[r2SCAN] P3SZr4 [#166]: volume-normalised absorption cross-section of a small spherical particle in water over 400–700 nm = 24 μm²/μm³, volume-normalised absorption cross-section of a small spherical particle in water over 700–1350 nm = 4.9 μm²/μm³
[r2SCAN] silver chromium zirconium selenide AgCrZrSe4 [#74]: density of states effective mass for electrons = 0.41 mₑ, effective density of states at the conduction band edge at 300 K = 6.6e+18 cm⁻³, energy difference from the first conduction band to the next with the same spin = 0.05 eV, effective mass (holes) = 0.62 mₑ, hole density-of-states effective mass = 1.1 mₑ, effective DOS N_v (T = 300 K) = 2.7e+19 cm⁻³
[r2SCAN+rVV10] AgB2Cl8Cs [#147]: EFG V_zz (Cs) = 3.48 ×10²¹ V/m², η_Q(Cs) = 0.00, magnitude of the Cs quadrupole coupling constant = 0.289 MHz, highest nuclear quadrupole resonance frequency of cesium = 0.062 MHz, EFG V_zz (Ag) = -0.48 ×10²¹ V/m², η_Q(Ag) = 0.00
[r2SCAN] iron nickel silicide Fe4Ni15Si [#123]: formation energy from the elements = -0.2 eV atom⁻¹
[r2SCAN] intermetallic Zr2Co3Cu [#194]: imaginary dielectric function ε_2 (interband only) at 0.5 eV = 71, imaginary dielectric function ε_2 (interband only) at 0.75 eV = 49, imaginary dielectric function ε_2 (interband only) at 1 eV = 51, imaginary dielectric function ε_2 (interband only) at 1.25 eV = 48, imaginary dielectric function ε_2 (interband only) at 1.5 eV = 40, imaginary dielectric function ε_2 (interband only) at 2 eV = 28
[r2SCAN] quadruple perovskite Cu3O12Ru4Sr: calculated width of the forbidden gap in the insulating spin sub-band = 0.59 eV
[r2SCAN+U+rVV10] Cd3MnCl8 [R-3m]: m_e* = 0.41 mₑ
[HSE06] H2ILa [#164]: calculated band gap E_g = 2.9 eV
[r2SCAN+rVV10] RbKNa2Se2 [P4mm]: ab-plane hole mass = 1.4 mₑ, c-axis hole effective mass = 18 mₑ
[r2SCAN] intermetallic LaPd4Cu [#187]: stiffness coefficient c11 = 198 GPa, stiffness coefficient c12 = 111 GPa, stiffness coefficient c13 = 88.5 GPa, stiffness coefficient c33 = 246 GPa, stiffness coefficient c44 = 35.9 GPa
[GW (G0W0@r2SCAN)] FOY [#14]: calculated band gap E_g = 7.5 eV [experiment: FOY (R-3m): band gap 7.2 eV (powder)]
[r2SCAN] lanthanum yttrium palladium germanide LaYPd4Ge2 [#187]: formation energy from the elements = -0.8 eV atom⁻¹
[r2SCAN] PdRh2Se4 [Fd-3m]: formation energy from the elements = -0.5 eV atom⁻¹
[r2SCAN] intermetallic MgIr2Zn [#12] (remark: metallic, and in good metals electrons carry most of the heat): bulk/shear modulus ratio = 2.27, longitudinal speed of sound = 4.63 km s⁻¹, transverse sound velocity = 2.44 km s⁻¹, mean acoustic wave velocity = 2.73 km s⁻¹, θ_D = 333 K, theoretical minimum κ_L = 0.89 W/m-K
[r2SCAN] intermetallic Ti2VSn [#40]: density of states at the Fermi energy including spin-orbit interaction = 0.74 per eV per atom
[r2SCAN shifted to the HSE06 gap with spin–orbit coupling] rubidium silver neptunium oxide Rb3AgNp2O9 [#164]: static refractive index n(0) = 2.26, electronic part of the relative permittivity (ε_el) = 5.12, n(589 nm) = 2.58, long-wavelength Δn = 0.047, optical birefringence at 589 nm = 0.226, direct-transition absorption onset at α = 1 × 10⁴ cm⁻¹ = 1.97 eV
[r2SCAN] sodium zinc germanide Na2ZnGe [#63]: EFG V_zz (Na) = -0.53 ×10²¹ V/m², η_Q(Na) = 0.75, magnitude of the Na quadrupole coupling constant = 1.34 MHz, highest nuclear quadrupole resonance frequency of sodium = 0.728 MHz, EFG V_zz (Zn) = -13.3 ×10²¹ V/m², η_Q(Zn) = 0.03
[r2SCAN] nickel tin phosphide Ni5SnP [#123]: bulk modulus B_0 = 194 GPa
[r2SCAN] BaZnSi [P63/mmc]: imaginary dielectric function ε_2 (interband only) at 3 eV = 13, imaginary dielectric function ε_2 (interband only) at 5 eV = 7.4
[r2SCAN+U] double perovskite Ca2CrO6Re: volume per atom = 11 Å^3/atom
[r2SCAN] SrCdF4 [I41/a]: EFG V_zz (F) = 3.27 ×10²¹ V/m², η_Q(F) = 0.82
[r2SCAN+rVV10] Ta4MoSe9S [R3m]: electronic DOS at the Fermi energy = 0.40 per eV per atom
[r2SCAN] SrScZn2Ga2 [P-3m1]: mean atoms-in-molecules (AIM) basin volume for Sr = 21.0 Å³, mean atoms-in-molecules (AIM) basin volume for Sc = 11.8 Å³, mean atoms-in-molecules (AIM) basin volume for Zn = 20.9 Å³, mean atoms-in-molecules (AIM) basin volume for Ga = 25.3 Å³
[r2SCAN] Ta2PdS5 [C2/m]: avg. Bader charge (Pd) = 0.30 e, avg. Bader charge (Ta) = 1.91 e, avg. Bader charge (S) = -0.82 e